Within HSE06@PBE, CsPbI3 (Pm-3m) (P = 2 GPa) is found to have a theoretical E_g of 1.4 eV. Within WC, chalcopyrite AgAlSe2 ((110)-plane biaxial strain: -3%) is found to have a theoretical E_g of 1.0 eV. As measured, unstrained AgAlSe2 (I-42d) has a band gap of 2.55 eV. Within PBE, an ultrathin sheet of CdBrI (remark: doubtful) is found to have an E_vac − E_VBM of 6.6 eV. VNbN2 (P-6m2) ((11-20)-plane biaxial strain: +3%) was studied in PBE, where its lattice strain perpendicular to the (11-20) planes equals -1.691 %. Li4Ag2ZnGe (R3m) was studied in PBE+D3(BJ), where its average DOS within approximately ±0.2 eV of the Fermi level equals 0.256 states/eV per atom. Zr2GeSiO8 (P-4m2) (+3% biaxial strain in the (100) plane, other dimensions held) was studied in GLLB-SC, where its theoretical E_g equals 8.0 eV. Within PBE, ZrAlB4 (Pmmm) ((001)-plane biaxial strain: +1%) is found to have a lattice parameter along the a axis of 3.143 Å, a unit cell dimension b of 3.458 Å, a unit-cell parameter c of 5.299 Å, a density of 4.655 g cm⁻³, an average nearest-neighbour interatomic distance of 1.995 Å and a min. Zr–1NN distance of 2.488 Å. ordered Ba0.5Sr0.5ZrO3 (P4/mmm) ((001)-plane biaxial strain: +3%) was studied in TPSS, where its E(ε) − E(0) equals 26.47 meV/atom and its mean in-plane normal stress in the tension-positive convention equals 9.230 GPa. Within rev-vdW-DF2, TaMoS2Se2 (P-6m2) (remark: without LO-TO splitting) is found to have a highest Γ-point phonon frequency of 391 cm-1. Within optB88-vdW, Sn2ZrHfO6 (Pmm2) is found to have a cell volume per atom of 15 Å³ per atom. ZnRuP2 (R3m) was studied in PET-OMat-S (machine-learned potential) (remark: without LO-TO splitting), where its highest Γ-point phonon frequency equals 398 cm-1. zinc-blende GaSb (F-43m) was studied in PBE+D3(BJ), where its cell volume per atom equals 29 Å³ per atom. Within GLLB-SC, Ti3Pt3Ge2Si (I-4m2) ((001)-plane biaxial strain: +4.5%) is found to have a theoretical E_g of 1.0 eV. Nb2Mo2CP3 (P3m1) was studied in PBEsol, where its density equals 7.313 g cm⁻³, its average nearest-neighbour interatomic distance equals 2.377 Å, its lattice parameter along the a axis equals 3.142 Å, its unit-cell parameter c equals 12.82 Å and its mean distance d_avg of the 6 nearest atoms from the P site equals 2.469 Å. Ti2PbSnO6 (R-3) was studied in rSCAN (remark: doubtful), where its effective mass of electrons equals 2.21 mₑ. Within SCAN, Cu2NF (P-4m2) (P = 5 GPa) is found to have an average DOS within approximately ±0.2 eV of the Fermi level of 0.301 states/eV per atom and a Fermi velocity averaged over the Fermi surface of 3.706 10⁵ m/s. VSnS4 (P-3m1) was studied in PBE+D3(BJ), where its bulk modulus equals 41 GPa. Within MACE-MPA-0 (machine-learned potential), YIn2GaO6 (R3) is found to have a frequency of the lowest Γ-point optical mode (negative values denote imaginary frequencies) of 122.0 cm-1. ordered In0.75Ga0.25P (Amm2) was studied in PET-OMat-S (machine-learned potential), where its Debye characteristic temperature from elastic data equals 308.2 K. Within PBE+D4, B2 AuZn (Pm-3m) ([001]–[110] shear strain: +1.5%) (remark: doubtful: the differences between the cells may be largely numerical noise or rounding) is found to have a frequency of the lowest Γ-point optical mode (negative values denote imaginary frequencies) of 158.0 cm-1. MgZn5O6 (Cm) (+1.2% [100] uniaxial strain) was studied in LDA, where its theoretical min. direct gap equals 0.982 eV. vacancy-ordered double perovskite K2TiCl6 (Fm-3m) (+1.6% uniaxial strain along [110]) was studied in LDA, where its theoretical E_g equals 1.9 eV. Within PBEsol, Ti4CN3 (R-3m) ((0001)-plane biaxial strain: -3%) is found to have a lattice parameter along the a axis of 2.898 Å, a unit-cell parameter c of 29.89 Å, a density of 5.623 g cm⁻³, an average nearest-neighbour interatomic distance of 2.079 Å, a min. N–1NN distance of 2.074 Å and a maximum first-shell bond length around nitrogen of 2.106 Å. MnZn (Pm-3m) ((110)-plane biaxial strain: -1%) was studied in r²SCAN, where its average DOS within approximately ±0.2 eV of the Fermi level equals 0.491 states/eV per atom, its Fermi velocity averaged over the Fermi surface equals 6.140 10⁵ m/s, its spin polarisation in the vicinity of the Fermi level equals -41.91 % and its highest spin moment of any atom equals 3.846 μ_B. When unstrained Mn0.50Zn0.50 (alloy, β1, CsCl type, Pm-3m) is measured, the ordered moment is 3.4 μB (for Mn, canted, total Mn moment, neutron diffraction).